Computed values

Compound; Symmetry; System; Functional; Result; experiment
C18H18Cl2N2O2; P-1; -1% biaxial strain in the (010) plane; r²SCAN+D3(BJ); "longest Cl bond length in the first coordination shell 1.743 angstrom; strain component in the direction normal to (010) 0.570 %"; -
zircon-type ZrSiO₄; -; -; DFT (LDA); ΔHf -3.6 eV per atom; formation enthalpy -2035 kJ/mol (powder, 298 K, oxide melt solution calorimetry)